DFT results

r²SCAN+rVV10 predicts that InCu6P3 (P4/nmm, #129) has a magnetic moment per atom of 0.0 μB per atom.
DFT-r2SCAN gives the Bi2Ra4O9(02-1) surface (P-1, #2) an ionisation energy of 3.6 eV.
PET-MAD, harmonic, on a structure that the potential relaxed and DFT didn't predicts that AlScSiO5 (P21/c, #14) has a minimum optical mode frequency at Γ from a machine-learning force field (MLFF, imaginary modes negative) of 95 cm-1, a highest zone-centre mode wavenumber from an ML force field neglecting LO/TO splitting of 1138 cm-1, a lowest phonon frequency at cell-doubling wavevectors from a machine-learning potential (negative if imaginary) of 55 cm-1, a wavenumber of the largest imaginary mode from a machine-learned force field (written as negative, 0 if absent) of 0 cm-1, a highest phonon frequency from a machine-learned interatomic potential of 1261 cm-1 and an average vibrational frequency calculated with a machine-learned force field of 472 cm-1.
DFT-r2SCAN gives Mo5N4 (Pnma, #62) an enthalpy of formation of -0.5 eV/atom.
DFT-r2SCAN predicts that the (110) surface of Mg2CoRh5B2 (P4/mbm) has a surface energy per unit area of 2.1 J m⁻².
r²SCAN+rVV10 gives Zn2TeS (Pna21, #33) an enthalpy of formation of -0.7 eV/atom.
r²SCAN+rVV10 gives the Zn2CdTeSe2(010) surface (Cc, #9) a surface energy per unit area of 0.4 J m⁻².
DFT-HSE06 gives Ba2Mg(NH2)6 (R-3) a calculated direct gap E_g^dir of 4.13 eV.
r²SCAN+U predicts that pseudobrookite magnesium dititanate (NM calculation) has a mean atomic volume of 11 A^3/atom. When MgTi2O5 (Cmcm) is measured, the volume is 11.37 Å³/atom (diffraction).
r²SCAN+rVV10 gives B2O3 (boron oxide) (Cc, #9) a mass density of 1.61 g/cc, an E_compound − E_competing phases of 59 meV atom⁻¹ and a cohesive energy E_c of 6.75 eV/atom. When B2O3 (amorphous) is measured, the density is 1.83 g/cm³. When B2O3 (phase not stated) is measured, the cohesive energy is 754.43 kcal/mol (single crystal, atomization enthalpy at 298.15 K).
DFT-r2SCAN gives Pd5C3Bi (P312) a magnetic moment per atom of 0.0 μB per atom.
r²SCAN+U gives layered LiCrO2 (R-3m) a stabilisation energy of spiral magnetic order with respect to the lowest-energy collinear order of 1.0 meV per magnetic atom, a twist rate of the spin spiral of 410 ° per nm, a spin-spiral wavelength λ of 9 Å and an angle away from parallel or antiparallel alignment for the spiral's nearest rotating spins of 61 degrees.
r²SCAN+U+rVV10 predicts that TiAsO3 (C2, #5) has an enthalpy of formation of -2.4 eV/atom.
r²SCAN+rVV10 predicts that GaBi2AgO5 (P21/c, #14) has a mean atomic volume of 15 A^3/atom.
r²SCAN+rVV10 gives Cr4SeS5 (C2, #5) a bulk modulus B_0 of 89 GPa.
r²SCAN+U gives ScNi2BiO6 (Pmc21, #26) a mean atomic volume of 11 A^3/atom.
r²SCAN0 predicts that α-quartz silica has a calculated direct gap E_g^dir of 9.33 eV, a mass density of 2.66 g/cc and an E_compound − E_competing phases of -396 meV atom⁻¹. Experimentally, it has a density of 2.65 g/cm³ (β-quartz (low-temperature, trigonal), 298 K). Experimentally, SiO2 (P42/mnm) has an optical gap of 8.75 eV (single crystal, 290 K, optical absorption threshold).
r²SCAN+rVV10 gives Ag2Cu2O5Se (P-1, #2) a calculated band gap of 0.7 eV.
RPBE gives SnBi2O6 (P312, #149) (compare: mixture) a V_RPBE of 15.29 A^3/atom and an energy of formation E_f at the RPBE level of -1.028 eV/atom.
a test of r²SCAN+U's magnetic order (no splitting calculated) gives VO2 (Pbcn) (remark: not an altermagnet) an average altermagnetic splitting ⟨ΔE⟩ from HSE06 of 0.000 eV.
r²SCAN+rVV10 gives VMn2S3 (Pmmn, #59) a mean atomic volume of 16 A^3/atom.
r²SCAN+U gives ScFeZn7O10 (Pm, #6) a G-modulus of 49 GPa and an elastic modulus of 133 GPa.
DFT-r2SCAN predicts that Cr8InCu2GdS16 (R3m, #160) has an enthalpy of formation of -1.1 eV/atom.
DFT-r2SCAN predicts that Ba2GeSiP4 (C2/c, #15) has a mean atomic volume of 25 A^3/atom.